How well do first-principles methods describe C8H5ClN2O6 (P-1)?

### Volume
| source | value | notes |
|---|---|---|
| r²SCAN+D3(BJ) | 10.83 Å³/atom | calculated |
| rVV10 | 11 Å³/atom | calculated |
| r²SCAN+rVV10 | 10.79 Å³/atom | calculated |
| expt. | 11.34 Å³/atom | 93 K, diffraction |